Calculations on AlAsIn$_5$P$_5$ (P3m1) with r2SCAN yield a formation enthalpy of -0.42 eV/atom.

With HSE12, we obtain for K3ScCl6 (R-3) a calculated band gap of 6.37 eV.

Experimentally, NaYO2 (C2/c) has a volume of 13.62 Å³/atom (diffraction). With r2SCAN, we obtain for NaYO2 (I41/amd) an atomic volume of 13.5 A^3/atom.

Calculations on AlCe$_3$N (Pm$\bar{3}$m) with PBEsol yield an average DOS within approximately ±0.2 eV of the Fermi level of 2.017 states/eV per atom, a near-E$_F$ spin polarization of 30.97 % and a largest atomic spin magnetic moment of 0.440 μ_B.

With PBEsol, we obtain for Li6OSI2 (Fm-3m) a lowest zone-centre optic mode frequency (negative when imaginary) of 80.86 cm-1.

Experimentally, unstrained MnO3Si (rhodonite, P-1) has a refractive index of 1.73 (at 589 nm, single value for birefringent mineral). With HSE06+BSE, we obtain for MnO$_3$Si (R$\bar{3}$) (-0.8% biaxial strain in the (0001) plane) an E$_b$ (lowest direct exciton) of 1.184 eV, an E$_X$ (lowest bright state) of 4.169 eV and a BSE refractive index at 589 nm of 1.874.

With PBEsol, we obtain for AsZr$_2$ (I4/mmm) (on the lattice of Ti2As) a calculated band gap of 0.00 eV.

With r2SCAN+D3(BJ), we obtain for PoGa2S4 (I4/m) an orientationally averaged effective hole mass (harmonic average) of 0.832 m0.

Experiment gives unstrained SrTiO3 (Pm-3m) a refractive index of 2.409 (single crystal, at 589 nm). Experiment gives unstrained SrTiO3 (cubic perovskite, Pm-3m) an electronic permittivity of 5.1 (single crystal, ellipsometry). Calculations on SrTiO3 (P21/m) (+1.5% uniaxial strain along [001]) with PBEsol yield a lowest zone-centre optic mode frequency (negative when imaginary) of 60.85 cm-1, a one-third of the trace of the high-frequency dielectric tensor of 3.581 and an orientationally averaged refractive index in the long-wavelength limit of 1.892.

With PET-MAD-S 1.6+D3(BJ) (machine-learned potential), we obtain for AsClS (P3m1) an elastic modulus C$_{44}$ of 10.18 GPa and a Poisson's ratio ν$_H$ in the Hill approximation of 0.252.

With r2SCAN, we obtain for Au$_3$Ca$_2$Pt (R$\bar{3}$m) an average DOS within approximately ±0.2 eV of the Fermi level of 0.453 states/eV per atom, a polarization-averaged intraband plasma energy of 4.636 eV, a Drude ħω_p (ab-plane component) of 4.979 eV, a Drude plasma energy ħω_p along the c axis of 3.862 eV, a product of resistivity and electron mean free path, averaged over directions of 15.56 10⁻¹⁶ Ω m² and a product of resistivity and electron mean free path in the ab plane of 13.92 10⁻¹⁶ Ω m².

As measured, unstrained S2W (3R, R3m) has a smallest direct gap of 2.06 eV (77 K, A exciton transition energy, exciton binding not added). With r2SCAN+rVV10, we obtain for rhombohedral S$_2$W (-0.5% uniaxial strain along [11-20]) a calculated lowest direct bandgap of 2.005 eV.

Calculations on AlHKP (P6$_3$mc) with AM05 yield a CBM effective mass of 0.41 m0.

With r2SCAN, we obtain for Hf3TiC2N2 (P4/mmm) a formation enthalpy of -1.55 eV/atom.

With r2SCAN, we obtain for AsGa$_3$InSb$_3$ (P3m1) a formation enthalpy of -0.22 eV/atom.

Calculations on O$_{12}$Se$_3$Te (P2) with PBEsol yield a lowest zone-centre optic mode frequency (negative when imaginary) of 63.77 cm-1.

Calculations on GeZr$_2$ (P4/nmm) with r2SCAN-L yield an atomic volume of 20.2 A^3/atom.

With PBEsol, we obtain for InN$_5$Sc$_3$Y (R3m) a compression modulus of 196 GPa.

Calculations on CdLiRbSe$_2$ (I$\bar{4}$m2) with PBEsol yield a calculated band gap of 1.44 eV.

Calculations on AgHg$_2$ScSe$_4$ (I$\bar{4}$2m) with LDA yield an atomic volume of 27.1 A^3/atom.

Calculations on Ca$_2$P$_4$SrZn$_2$ (C2/m) with MACE-MPA-0 (machine-learned potential) yield an atomic volume of 21.7 A^3/atom.

Calculations on GaAl3As4 (P-3m1) with PBEsol yield an average DOS within approximately ±0.2 eV of the Fermi level of 0.297 states/eV per atom.

Calculations on IrNb$_2$Pt$_5$ (I4/mmm) with r2SCAN+SOC yield a calculated band gap of 0.00 eV.

With r2SCAN, we obtain for C$_2$PSbTi$_4$ (P$\bar{6}$m2) an atomic volume of 13.7 A^3/atom.